Mo3N2Cl11 (Pca21): theory against experiment

Volume. Calculations give 26.02 Å³/atom with r2SCAN+U+rVV10. Experiment gives 26.15 Å³/atom (diffraction).